Simulation summary

With GGA-PBEsol, we obtain for L12 Fe3Pt a volume per atom of 12.5 Å³/atom. Measurements on Fe3Pt (Pm-3m) find a volume of 12.97 Å³/atom (diffraction).